Relaxed structures from a DFT study of Cu on Y's site in Y3Al5O12 (Ia-3d)

They can include metastable forms and reference structures, such as a clean host or a free molecule. Learned potentials proposed many of the starting structures, and made any amorphous part.

A periodic cell (Al20CuO48Y11, charge +3, net moment 3 μB), relaxed in HSE06 with forces of up to 0.14 eV/Å left:
80
Lattice="6.0052 6.0052 -6.0052 6.0052 6.0052 6.0052 6.0052 -6.0052 -6.0052" pbc="T T T"
O 11.811 0.569 -10.178
Al 9 -2.975 -8.969
Al 10.553 -0.015 -9.05
Al 9.029 2.965 -9.029
Al 14.994 2.987 -9.012
O 13.179 2.382 -8.575
O 9.408 1.187 -8.439
Al 11.948 3.01 -7.475
O 8.447 3.313 -7.239
O 7.781 -0.383 -6.619
O 11.389 1.776 -6.351
O 12.591 4.205 -6.354
O 6.615 -4.228 -6.347
Y 14.946 4.516 -6.057
Al 8.993 -1.513 -5.996
Al 12.002 0 -5.991
Y 9.006 1.456 -6.036
Al 9.111 4.396 -6.034
Al 11.999 6.001 -5.992
O 6.589 1.766 -5.698
O 7.707 5.482 -5.674
O 10.224 -0.387 -5.405
O 13.774 6.378 -5.404
O 8.388 -2.654 -4.785
O 14.47 2.643 -4.8
Al 5.471 2.707 -4.809
O 9.608 3.319 -4.747
Y 6.021 -2.991 -4.499
Y 12.058 2.976 -4.502
O 6.346 -0.605 -4.231
O 12.403 0.578 -4.228
O 11.596 5.407 -4.223
O 8.612 1.221 -3.596
O 15.408 4.781 -3.608
O 9.153 7.132 -3.591
O 13.237 8.396 -3.392
O 4.864 2.418 -3.267
Al 10.45 6.063 -3.065
Y 10.515 -0.066 -3.034
Y 4.504 -0.048 -2.957
Al 7.48 -0.015 -3.01
Al 9.198 2.84 -2.971
O 8.034 4.649 -2.98
Y 13.51 5.993 -3.016
Cu 7.311 6.43 -2.656
O 4.787 -2.392 -2.645
O 10.877 2.319 -2.625
O 13.234 3.606 -2.634
O 8.627 -1.226 -2.426
O 2.656 1.223 -2.394
O 9.37 4.694 -2.402
O 6.371 0.6 -1.778
O 5.729 5.457 -1.822
O 11.587 6.584 -1.828
Y 12.07 9.016 -1.573
Y 6.045 2.965 -1.45
Al 12.046 2.991 -1.484
O 8.401 2.633 -1.265
O 9.613 8.639 -1.25
O 3.629 3.375 -1.195
O 7.798 6.383 -0.685
O 4.202 -0.371 -0.585
O 10.197 0.365 -0.592
O 11.352 4.209 -0.396
Al 8.983 7.525 -0.057
Al 11.911 0.012 0.001
Y 2.979 1.514 -0.02
Al 8.98 1.5 -0.007
Al 11.996 5.968 -0.046
Y 8.984 4.5 0.068
O 11.305 10.183 0.333
O 5.377 1.801 0.36
O 6.622 4.214 0.352
O 10.229 6.474 0.626
O 9.622 2.623 1.193
Al 6.015 2.998 1.488
O 8.647 4.785 2.384
O 4.791 3.574 2.621
Al 7.535 6.016 2.999
O 6.407 5.396 4.238

A periodic cell (Al20CuO48Y11, charge +4, net moment 2 μB), relaxed in DD-RSH-CAM with forces of up to 0.12 eV/Å left:
80
Lattice="6.0052 6.0052 -6.0052 6.0052 6.0052 6.0052 6.0052 -6.0052 -6.0052" pbc="T T T"
O 11.815 0.522 -10.126
Al 10.486 -0.009 -9.127
Al 8.995 -2.98 -8.992
O 13.24 2.422 -8.62
O 9.395 1.178 -8.468
Al 11.979 2.998 -7.495
O 8.47 3.305 -7.233
O 7.801 -0.378 -6.594
O 11.425 1.757 -6.373
O 12.586 4.194 -6.369
O 6.596 -4.242 -6.336
Al 9.005 -1.509 -5.986
Y 9.009 1.454 -6.024
Al 9.129 4.391 -6.045
Y 14.934 4.515 -6.048
Al 12.003 5.978 -6.001
Al 17.907 6.008 -5.991
Al 12.01 0.002 -5.896
O 6.549 1.768 -5.702
O 7.718 5.48 -5.657
O 10.232 -0.381 -5.402
O 13.767 6.387 -5.436
O 8.426 -2.666 -4.785
O 14.477 2.63 -4.804
Al 5.497 2.742 -4.794
O 9.6 3.336 -4.744
Y 6.017 -2.977 -4.515
Y 12.088 2.964 -4.506
O 6.348 -0.59 -4.228
O 12.4 0.572 -4.189
O 11.646 5.355 -4.23
O 9.44 7.187 -3.701
O 8.605 1.253 -3.589
O 15.372 4.774 -3.644
O 13.221 8.406 -3.383
O 4.859 2.429 -3.279
Al 8.989 -2.879 -2.985
Y 4.503 -0.073 -2.98
Al 7.476 0.024 -3.02
Y 10.52 -0.013 -2.988
Al 9.202 2.865 -2.978
O 8.024 4.765 -2.996
Al 10.565 5.931 -3.024
Y 13.525 5.993 -3.014
Al 15.029 8.966 -3.027
O 4.802 -2.426 -2.655
O 10.871 2.359 -2.625
O 13.242 3.576 -2.629
Cu 7.288 6.512 -2.627
O 8.628 -1.168 -2.43
O 2.664 1.211 -2.405
O 9.345 4.738 -2.406
O 6.354 0.593 -1.784
O 11.628 6.546 -1.823
O 5.477 5.283 -1.749
Y 12.077 9.033 -1.565
Al 12.053 2.984 -1.481
Y 6.048 2.88 -1.431
O 8.406 2.651 -1.282
O 9.56 8.634 -1.263
O 3.62 3.39 -1.21
O 7.729 6.377 -0.656
O 4.202 -0.369 -0.579
O 10.197 0.372 -0.564
O 11.382 4.203 -0.397
Y 2.957 1.529 -0.129
Al 8.958 7.508 -0.063
Al 8.973 1.51 -0.019
Al 12.003 5.963 -0.039
Y 8.96 4.502 0.077
O 11.303 10.19 0.332
O 5.361 1.782 0.389
O 6.598 4.197 0.358
O 10.198 6.43 0.582
O 9.597 2.625 1.185
Al 5.999 2.997 1.504
O 8.643 4.777 2.41
O 4.783 3.576 2.639
Al 7.531 5.997 3.025
O 6.392 5.409 4.249

A periodic cell (Al20CuO48Y11, charge +1, net moment 3 μB), relaxed in DD-RSH-CAM:
80
Lattice="6.0052 6.0052 -6.0052 6.0052 6.0052 6.0052 6.0052 -6.0052 -6.0052" pbc="T T T"
O 11.694 0.599 -10.185
Al 10.485 0.042 -9.084
Al 9.007 3.011 -8.992
O 13.217 2.416 -8.696
O 9.377 1.216 -8.42
Al 12.016 2.982 -7.517
O 8.419 3.379 -7.203
O 7.795 -0.356 -6.598
O 6.572 -4.193 -6.363
O 11.434 1.786 -6.363
O 12.599 4.202 -6.38
Al 9.013 -1.489 -6.014
Y 9.012 1.505 -6.019
Al 9.002 4.516 -5.983
Y 15.002 4.494 -6.006
Al 12.012 5.992 -6.011
O 6.589 1.788 -5.65
O 10.246 -0.362 -5.452
O 7.802 5.695 -5.416
O 13.802 6.367 -5.418
O 8.44 -2.643 -4.813
O 14.429 2.65 -4.789
O 9.585 3.362 -4.787
Y 5.978 -2.914 -4.534
Al 6.018 3.001 -4.497
Y 12.006 3.019 -4.505
O 6.361 -0.602 -4.223
O 12.354 0.61 -4.15
O 11.642 5.419 -4.217
O 8.664 1.15 -3.61
O 15.383 4.816 -3.616
Cu 7.507 6.627 -3.625
O 9.326 7.186 -3.601
O 4.8 2.413 -3.36
O 13.221 8.422 -3.362
O 7.245 3.473 -3.349
Al 9.008 -2.981 -2.993
Y 4.503 0.014 -3.014
Al 7.502 -0.028 -3.013
Y 10.509 -0.02 -2.98
Al 8.959 2.901 -3.04
Al 3.019 3.018 -3.02
Y 13.512 6.005 -3
Al 10.534 6.083 -3.042
O 4.799 -2.41 -2.638
O 10.771 2.453 -2.639
O 13.223 3.598 -2.644
O 8.641 -1.22 -2.406
O 2.646 1.223 -2.399
O 9.503 4.731 -2.364
O 6.376 0.578 -1.801
O 11.641 6.621 -1.812
O 5.508 5.367 -1.726
Y 6.086 2.928 -1.514
Al 12.005 3.013 -1.511
Y 12.021 9.011 -1.489
O 8.43 2.634 -1.199
O 3.622 3.413 -1.237
O 9.581 8.637 -1.213
O 4.209 -0.363 -0.59
O 10.224 0.358 -0.569
O 7.767 6.354 -0.468
O 11.391 4.242 -0.407
Y 3.03 1.533 -0.087
Al 9.014 1.501 0.011
Al 11.994 6.024 -0.013
Al 8.994 7.501 0.004
Y 8.927 4.519 0.076
Al 6.053 6.044 0.105
O 5.41 1.778 0.369
O 6.583 4.204 0.371
O 11.437 10.223 0.373
O 10.212 6.364 0.592
O 9.603 2.636 1.227
Al 5.999 2.993 1.504
O 8.637 4.805 2.426
O 4.789 3.574 2.647
Al 7.511 6.018 3.033
O 6.372 5.411 4.225
Al 6.004 5.998 5.986

A periodic cell (Al20CuO48Y11, charge -1, net moment 1 μB), relaxed in DD-RSH-CAM with forces of up to 0.11 eV/Å left:
80
Lattice="6.0052 6.0052 -6.0052 6.0052 6.0052 6.0052 6.0052 -6.0052 -6.0052" pbc="T T T"
O 11.59 0.64 -10.294
Al 10.571 0.006 -9.049
Al 9.01 2.978 -9.003
O 13.227 2.587 -8.622
O 9.391 1.185 -8.421
Al 12.007 3.029 -7.497
O 8.431 3.329 -7.227
O 7.793 -0.367 -6.601
O 6.612 -4.204 -6.392
O 11.427 1.8 -6.365
O 12.588 4.222 -6.334
Al 9.004 -1.514 -6.022
Al 5.996 -0.005 -5.995
Al 12.007 0.003 -6.005
Y 9.009 1.489 -6.014
Al 9.012 4.493 -6.035
Y 15.027 4.501 -6.007
Al 6.03 6.007 -5.983
Al 12.009 5.998 -5.983
O 6.598 1.804 -5.638
O 7.791 5.616 -5.591
O 10.22 -0.369 -5.45
O 13.812 6.355 -5.401
O 8.402 -2.618 -4.806
O 14.42 2.634 -4.808
O 9.591 3.361 -4.804
Y 6.037 -3.098 -4.468
Al 6.014 3.019 -4.497
Y 12.008 3.009 -4.493
O 6.362 -0.557 -4.204
O 12.371 0.592 -4.219
O 11.627 5.417 -4.19
O 8.648 1.215 -3.597
O 15.396 4.785 -3.581
O 9.428 7.289 -3.645
O 4.809 2.408 -3.364
O 13.211 8.402 -3.354
O 7.218 3.591 -3.334
Y 4.501 -0.017 -2.988
Al 7.512 0 -3
Y 10.509 -0.013 -2.991
Al 3.012 2.991 -2.999
Al 9.012 3 -3.007
Al 10.448 6.045 -3.011
Y 13.512 5.993 -2.992
Al 8.984 8.983 -3.007
O 4.773 -2.416 -2.632
O 10.799 2.446 -2.635
O 13.225 3.597 -2.638
Cu 7.506 5.491 -2.491
O 8.668 -1.181 -2.399
O 2.644 1.201 -2.447
O 9.326 4.817 -2.401
O 6.376 0.586 -1.783
O 5.686 5.401 -1.815
O 11.627 6.581 -1.783
Y 5.983 2.957 -1.48
Al 12.014 3.018 -1.49
Y 11.998 9.008 -1.5
O 8.427 2.636 -1.201
O 3.6 3.339 -1.204
O 9.609 8.641 -1.206
O 4.236 -0.374 -0.59
O 10.212 0.362 -0.62
O 7.795 6.335 -0.591
O 11.413 4.205 -0.338
Al 9.013 1.486 0.003
Y 9.03 4.482 0.046
Al 8.999 7.498 -0.018
Y 2.97 1.461 0.092
O 5.444 1.782 0.371
O 6.587 4.202 0.365
O 11.409 10.211 0.364
O 10.204 6.366 0.593
O 9.569 2.629 1.219
Al 6.001 2.998 1.514
O 8.636 4.783 2.414
O 4.802 3.62 2.639
Al 7.502 6.001 3.001
O 6.345 5.4 4.182

A periodic cell (Al20CuO48Y11, charge -2), relaxed in DD-RSH-CAM with forces of up to 0.10 eV/Å left:
80
Lattice="6.0052 6.0052 -6.0052 6.0052 6.0052 6.0052 6.0052 -6.0052 -6.0052" pbc="T T T"
O 11.615 0.624 -10.261
Al 10.587 -0.009 -9.004
Al 9.011 2.992 -9.011
O 13.225 2.57 -8.622
O 9.391 1.193 -8.429
Al 12.008 3.023 -7.491
O 8.427 3.327 -7.221
O 7.808 -0.372 -6.603
O 6.602 -4.215 -6.381
O 11.411 1.803 -6.363
O 12.591 4.217 -6.331
Al 9.013 -1.516 -6.009
Al 6.004 -0.016 -6
Y 9.022 1.485 -5.996
Al 9.01 4.487 -6.027
Y 15.027 4.506 -6.001
Al 6.029 5.993 -5.971
Al 12.007 6.007 -5.996
O 6.592 1.779 -5.669
O 7.792 5.617 -5.572
O 10.218 -0.377 -5.415
O 13.812 6.359 -5.396
O 8.412 -2.629 -4.795
O 14.428 2.664 -4.782
O 9.607 3.359 -4.808
Y 6.017 -3.085 -4.468
Al 6.004 2.971 -4.509
Y 11.997 2.993 -4.491
O 6.376 -0.569 -4.207
O 12.347 0.602 -4.187
O 11.627 5.426 -4.198
O 8.67 1.184 -3.605
O 15.396 4.793 -3.567
O 9.402 7.256 -3.629
O 4.781 2.402 -3.369
O 7.219 3.431 -3.375
O 13.211 8.397 -3.357
Y 4.506 -0.006 -3
Al 7.518 -0.004 -2.997
Y 10.507 -0.01 -2.995
Al 3.004 2.996 -2.988
Al 8.985 3.025 -2.999
Cu 7.507 5.95 -2.974
Al 10.431 6 -2.996
Y 13.511 5.996 -2.997
Al 8.982 8.97 -2.992
O 4.779 -2.415 -2.625
O 10.801 2.411 -2.628
O 13.21 3.598 -2.633
O 8.667 -1.194 -2.387
O 2.633 1.202 -2.435
O 9.399 4.745 -2.363
O 6.374 0.562 -1.789
O 11.628 6.568 -1.792
O 5.615 5.363 -1.745
Al 12.005 3.005 -1.488
Y 6.019 3.061 -1.52
Y 11.995 9.002 -1.505
O 8.412 2.617 -1.197
O 3.574 3.333 -1.198
O 9.607 8.639 -1.186
O 4.228 -0.379 -0.591
O 10.214 0.363 -0.587
O 7.794 6.375 -0.426
O 11.438 4.199 -0.332
Y 8.995 4.524 -0.058
Al 9.01 1.5 0.015
Al 6.028 6 -0.024
Al 9.009 7.509 0.03
Y 2.991 1.463 0.081
O 5.434 1.79 0.348
O 6.601 4.198 0.386
O 11.41 10.192 0.367
O 10.233 6.371 0.599
O 9.578 2.653 1.211
Al 6.003 2.985 1.502
O 8.639 4.79 2.44
O 4.799 3.587 2.639
Al 7.495 5.998 3.005
O 6.345 5.389 4.195

A periodic cell (Al20CuO48Y11, net moment 2 μB), relaxed in DD-RSH-CAM with forces of up to 0.13 eV/Å left:
80
Lattice="6.0052 6.0052 -6.0052 6.0052 6.0052 6.0052 6.0052 -6.0052 -6.0052" pbc="T T T"
O 11.726 0.604 -10.264
Al 10.609 0.007 -9.038
Al 14.976 2.994 -8.996
O 13.209 2.497 -8.603
O 9.419 1.19 -8.451
Al 11.991 3.03 -7.484
O 8.458 3.315 -7.244
O 7.803 -0.366 -6.609
O 6.598 -4.219 -6.387
O 11.418 1.807 -6.351
O 12.583 4.228 -6.34
Al 9.14 4.413 -6.093
Al 9.012 -1.501 -6.012
Y 9.011 1.472 -6.005
Y 14.998 4.501 -6.013
O 6.581 1.777 -5.686
O 7.743 5.522 -5.718
O 10.238 -0.373 -5.45
O 13.791 6.363 -5.394
O 8.424 -2.643 -4.803
O 14.437 2.664 -4.782
O 9.624 3.368 -4.807
Y 6.023 -3.032 -4.494
Al 5.993 2.977 -4.531
Y 12.01 3.005 -4.487
O 6.386 -0.583 -4.218
O 12.366 0.59 -4.187
O 11.598 5.428 -4.204
O 8.686 1.172 -3.62
O 15.426 4.806 -3.58
O 9.163 7.11 -3.577
O 4.786 2.405 -3.375
O 7.227 3.426 -3.416
O 13.22 8.411 -3.375
Y 4.519 0.011 -3.03
Al 7.516 0.001 -3.005
Y 10.507 0.002 -3.013
Al 3.024 3.022 -3.004
Al 8.978 3.021 -3.003
Al 10.407 5.968 -2.997
Y 13.513 6.008 -3.004
Cu 7.502 6.301 -2.652
O 4.791 -2.4 -2.635
O 10.799 2.418 -2.636
O 13.228 3.606 -2.639
O 8.657 -1.205 -2.405
O 2.644 1.219 -2.399
O 9.32 4.759 -2.352
O 6.378 0.582 -1.794
O 5.818 5.497 -1.844
O 11.6 6.579 -1.816
Y 6.066 3.032 -1.546
Al 12.011 3.011 -1.504
Y 11.984 8.97 -1.52
O 8.393 2.613 -1.202
O 3.609 3.376 -1.211
O 9.594 8.633 -1.212
O 4.218 -0.346 -0.598
O 10.186 0.372 -0.591
O 7.814 6.412 -0.497
O 11.434 4.206 -0.352
Al 6.002 0.015 0.01
Al 11.897 0.024 0.001
Y 3.021 1.541 -0.019
Al 8.98 1.505 0.015
Y 9.004 4.51 -0.042
Al 6.039 6.02 -0.002
Al 12.004 5.992 -0.013
Al 9.039 7.523 0.036
O 11.381 10.202 0.346
O 5.397 1.795 0.356
O 6.599 4.215 0.358
O 10.234 6.366 0.603
O 9.6 2.644 1.2
Al 6.007 2.999 1.486
O 8.65 4.802 2.428
O 4.777 3.542 2.628
Al 9.024 2.986 2.982
Al 7.519 6.011 3.01
O 6.388 5.415 4.239

A periodic cell (Al20CuO48Y11, charge +2, net moment 2 μB), relaxed in DD-RSH-CAM with forces of up to 0.12 eV/Å left:
80
Lattice="6.0052 6.0052 -6.0052 6.0052 6.0052 6.0052 6.0052 -6.0052 -6.0052" pbc="T T T"
O 11.628 0.71 -10.376
Al 10.583 -0.067 -9.292
Al 9.046 2.96 -9.018
O 13.28 2.299 -8.611
O 9.512 1.098 -8.472
Al 12.015 2.943 -7.506
O 8.477 3.299 -7.227
O 7.818 -0.338 -6.551
O 6.625 -4.19 -6.446
O 12.596 4.174 -6.385
O 11.45 1.726 -6.346
Al 9.024 -1.501 -5.982
Al 6.002 0.004 -5.982
Y 9.009 1.505 -5.97
Al 9.003 4.499 -6.022
Y 14.981 4.515 -6.031
Al 11.995 5.968 -5.989
Al 12.045 0.051 -5.705
O 6.555 1.843 -5.604
O 7.788 5.645 -5.588
O 10.253 -0.356 -5.407
O 13.789 6.374 -5.432
O 8.426 -2.658 -4.783
O 14.398 2.634 -4.787
O 9.516 3.398 -4.742
Al 5.784 3.014 -4.553
Y 6.022 -3.065 -4.535
Y 12.065 3.041 -4.491
O 6.361 -0.558 -4.207
O 11.669 5.354 -4.188
O 12.378 0.644 -4.075
O 15.396 4.744 -3.676
O 9.546 7.253 -3.655
O 8.604 1.3 -3.547
O 13.24 8.402 -3.356
O 4.743 2.332 -3.346
O 6.836 3.886 -3.345
Al 8.997 -2.898 -2.99
Y 4.502 -0.055 -2.994
Al 7.484 0.044 -3.009
Al 9.11 3.055 -2.959
Al 10.567 5.908 -2.956
Y 13.579 6.001 -2.986
Y 10.489 0.06 -2.902
O 4.837 -2.472 -2.666
O 10.815 2.519 -2.63
O 13.257 3.628 -2.631
O 6.101 4.858 -2.556
Cu 7.666 6.357 -2.458
O 8.62 -1.178 -2.436
O 2.643 1.198 -2.381
O 9.216 4.935 -2.417
O 6.362 0.595 -1.771
O 11.673 6.571 -1.782
Al 12.047 3.059 -1.497
Y 12.029 9.011 -1.501
Y 5.964 2.841 -1.439
O 8.389 2.699 -1.25
O 3.631 3.405 -1.215
O 9.554 8.63 -1.231
O 10.178 0.399 -0.659
O 4.235 -0.385 -0.593
O 7.721 6.395 -0.516
O 11.403 4.228 -0.359
Y 2.926 1.469 -0.084
Al 0.03 0.015 -0.02
Al 8.978 1.519 -0.033
Y 8.995 4.51 0.043
Al 9.004 7.527 0.022
O 11.308 10.243 0.325
O 5.397 1.76 0.43
O 6.527 4.244 0.361
O 10.191 6.37 0.578
O 9.559 2.65 1.182
Al 6.005 2.995 1.528
O 8.636 4.782 2.431
O 4.78 3.561 2.656
Al 9.004 8.994 3.004
Al 7.521 5.979 3.085
O 6.331 5.366 4.211

A periodic cell (Al20CuO48Y11, charge +1, net moment 3 μB), relaxed in DD-RSH-CAM:
80
Lattice="6.0052 6.0052 -6.0052 6.0052 6.0052 6.0052 6.0052 -6.0052 -6.0052" pbc="T T T"
O 11.819 0.557 -10.224
Al 9.036 -2.967 -9.006
Al 10.624 0.013 -9.019
Al 9.035 2.983 -9.022
Al 14.966 2.986 -9.015
O 13.226 2.48 -8.591
O 9.431 1.198 -8.445
Al 11.996 3.009 -7.487
O 8.454 3.327 -7.242
O 7.786 -0.349 -6.621
O 6.587 -4.216 -6.383
O 11.379 1.805 -6.344
O 12.578 4.223 -6.341
Al 9.154 4.425 -6.101
Al 8.976 -1.496 -6.025
Al 11.905 -0.011 -6.004
Y 8.978 1.494 -5.994
Y 14.983 4.524 -6.028
O 6.569 1.794 -5.687
O 7.756 5.533 -5.717
O 10.192 -0.371 -5.438
O 13.791 6.369 -5.401
O 8.403 -2.633 -4.815
O 14.46 2.696 -4.777
O 9.608 3.4 -4.788
Y 6.055 -3.021 -4.481
Al 5.991 3.004 -4.536
Y 11.998 3.035 -4.487
O 6.389 -0.581 -4.224
O 12.389 0.585 -4.23
O 11.584 5.432 -4.2
O 9.167 7.121 -3.681
O 8.675 1.199 -3.609
O 15.44 4.825 -3.576
O 4.794 2.414 -3.382
O 7.222 3.494 -3.427
O 13.229 8.418 -3.381
Y 4.533 0.007 -3.009
Al 7.517 0.006 -3.01
Y 10.497 0.004 -3.011
Al 8.957 3.034 -3.008
Al 10.396 6.011 -3.007
Y 13.516 6.013 -3.009
Cu 7.505 6.084 -2.973
O 4.8 -2.401 -2.638
O 10.775 2.478 -2.632
O 13.23 3.61 -2.639
O 8.665 -1.199 -2.411
O 2.651 1.222 -2.418
O 9.165 4.913 -2.326
O 6.391 0.594 -1.793
O 5.844 5.496 -1.82
O 11.588 6.592 -1.82
Y 6.062 3.034 -1.547
Al 12.012 3.021 -1.5
Y 12.002 8.993 -1.531
O 8.405 2.646 -1.201
O 3.611 3.394 -1.215
O 9.608 8.624 -1.228
O 4.228 -0.34 -0.617
O 10.187 0.383 -0.59
O 11.413 4.216 -0.356
O 7.754 6.499 -0.279
Al 6.006 0.02 0.006
Al 11.901 0.029 -0.017
Y 3.034 1.549 -0.039
Al 8.978 1.51 0.006
Y 9.038 4.473 0.024
Al 12.011 6 -0.021
Al 9.158 7.603 0.09
O 5.407 1.803 0.343
O 11.382 10.221 0.33
O 6.584 4.233 0.356
O 10.235 6.359 0.603
O 9.614 2.629 1.202
Al 6.007 3.002 1.482
O 8.656 4.798 2.409
O 4.771 3.545 2.619
Al 7.527 6.013 2.999
O 6.383 5.434 4.22

A periodic cell (Al20CuO48Y11, charge +3, net moment 3 μB), relaxed in DD-RSH-CAM with forces of up to 0.15 eV/Å left:
80
Lattice="6.0052 6.0052 -6.0052 6.0052 6.0052 6.0052 6.0052 -6.0052 -6.0052" pbc="T T T"
O 11.845 0.542 -10.176
Al 10.565 -0.005 -9.051
Al 9.002 -2.971 -8.973
Al 14.983 2.983 -9.005
O 13.16 2.359 -8.568
O 9.406 1.192 -8.462
Al 11.946 3.009 -7.473
O 8.464 3.313 -7.233
O 7.787 -0.381 -6.605
O 6.608 -4.234 -6.354
O 12.574 4.204 -6.351
O 11.393 1.789 -6.34
Y 14.938 4.517 -6.063
Al 8.993 -1.513 -5.994
Al 11.996 0.007 -5.997
Y 9.008 1.452 -6.034
Al 9.135 4.383 -6.035
Al 12 6.003 -5.992
O 6.558 1.767 -5.711
O 7.712 5.47 -5.687
O 10.219 -0.386 -5.416
O 13.774 6.375 -5.415
O 8.405 -2.667 -4.787
O 14.491 2.645 -4.806
Al 5.478 2.724 -4.812
O 9.59 3.316 -4.741
Y 6.022 -3.003 -4.502
Y 12.069 2.971 -4.502
O 6.35 -0.595 -4.226
O 12.405 0.569 -4.237
O 11.592 5.43 -4.224
O 8.618 1.224 -3.573
O 15.415 4.788 -3.592
O 9.112 7.102 -3.534
O 13.233 8.416 -3.395
O 4.867 2.436 -3.28
Al 10.445 6.052 -3.057
Y 4.507 -0.056 -2.965
Y 10.515 -0.08 -3.047
Al 7.482 -0.012 -3.007
Al 9.209 2.842 -2.96
Y 13.511 5.997 -3.02
Al 15.032 8.976 -3.024
O 8.031 4.663 -2.924
O 4.79 -2.404 -2.646
O 10.882 2.334 -2.626
O 13.239 3.596 -2.639
Cu 7.315 6.431 -2.63
O 8.623 -1.229 -2.44
O 2.659 1.219 -2.407
O 9.375 4.685 -2.402
O 6.365 0.591 -1.781
O 5.749 5.524 -1.824
O 11.587 6.569 -1.83
Y 12.067 9.027 -1.584
Al 12.055 2.989 -1.487
Y 6.048 2.973 -1.449
O 8.416 2.628 -1.258
O 3.611 3.367 -1.191
O 9.592 8.641 -1.247
O 7.808 6.393 -0.704
O 4.2 -0.37 -0.573
O 10.188 0.366 -0.572
O 11.382 4.2 -0.388
Al 8.987 7.521 -0.057
Al 11.897 0.017 -0.009
Y 2.982 1.515 -0.031
Al 8.977 1.501 0.001
Al 11.999 5.964 -0.046
Y 8.983 4.502 0.066
O 6.611 4.217 0.342
O 11.308 10.183 0.319
O 5.386 1.808 0.35
O 10.225 6.46 0.606
O 9.607 2.629 1.192
Al 6.015 3.001 1.479
O 8.646 4.793 2.396
O 4.784 3.542 2.612
Al 7.525 6.015 3
O 6.382 5.411 4.222

A periodic cell (Al20CuO48Y11, charge +4, net moment 2 μB), relaxed in HSE06 with forces of up to 0.20 eV/Å left:
80
Lattice="6.0052 6.0052 -6.0052 6.0052 6.0052 6.0052 6.0052 -6.0052 -6.0052" pbc="T T T"
O 11.8 0.562 -10.142
Al 10.522 -0.035 -9.058
Al 8.998 -2.98 -8.988
Al 9.033 2.951 -9.027
O 13.228 2.357 -8.599
O 9.407 1.173 -8.435
Al 11.971 2.996 -7.487
O 8.455 3.3 -7.241
O 7.787 -0.387 -6.607
O 11.398 1.762 -6.362
O 12.601 4.197 -6.372
O 6.6 -4.23 -6.344
Al 8.996 -1.517 -5.986
Y 9.002 1.452 -6.026
Al 9.096 4.402 -6.046
Y 14.947 4.52 -6.047
Al 11.998 5.979 -6.002
Al 17.911 6.012 -5.986
Al 11.988 -0.02 -5.947
O 6.587 1.766 -5.684
O 7.693 5.485 -5.68
O 10.223 -0.392 -5.389
O 13.767 6.388 -5.425
O 8.397 -2.669 -4.779
O 14.461 2.634 -4.802
Al 5.493 2.727 -4.792
O 9.569 3.341 -4.735
Y 6.014 -2.992 -4.51
Y 12.084 2.965 -4.51
O 6.349 -0.611 -4.225
O 12.398 0.567 -4.21
O 11.635 5.351 -4.23
O 9.414 7.224 -3.704
O 8.617 1.226 -3.594
O 15.394 4.768 -3.633
O 13.236 8.386 -3.382
O 4.857 2.417 -3.267
O 8.029 4.81 -3.066
Al 8.996 -2.916 -2.991
Y 4.507 -0.063 -2.968
Al 7.475 0.007 -3.01
Y 10.52 -0.039 -3.009
Al 9.203 2.836 -2.978
Al 10.556 5.985 -3.038
Y 13.536 5.99 -3.016
O 4.805 -2.412 -2.652
O 10.878 2.344 -2.631
O 13.242 3.599 -2.629
Cu 7.135 6.421 -2.556
O 8.623 -1.195 -2.416
O 2.659 1.215 -2.408
O 9.321 4.762 -2.434
O 6.361 0.614 -1.775
O 5.68 5.387 -1.803
O 11.623 6.583 -1.814
Y 12.089 9.018 -1.558
Al 12.048 2.998 -1.482
Y 6.014 2.933 -1.431
O 8.392 2.669 -1.291
O 9.594 8.631 -1.263
O 3.628 3.38 -1.205
O 7.76 6.377 -0.674
O 4.198 -0.373 -0.589
O 10.2 0.373 -0.599
O 11.344 4.215 -0.405
Y 2.933 1.512 -0.118
Al 8.972 7.52 -0.061
Al 8.973 1.511 -0.029
Al 12.003 5.966 -0.031
Y 8.977 4.505 0.092
O 11.302 10.19 0.337
O 5.336 1.775 0.408
O 6.614 4.192 0.362
O 10.216 6.459 0.614
O 9.612 2.621 1.184
Al 6.012 2.99 1.51
O 8.653 4.772 2.39
O 4.795 3.588 2.641
Al 7.538 5.998 3.001
O 6.423 5.395 4.258
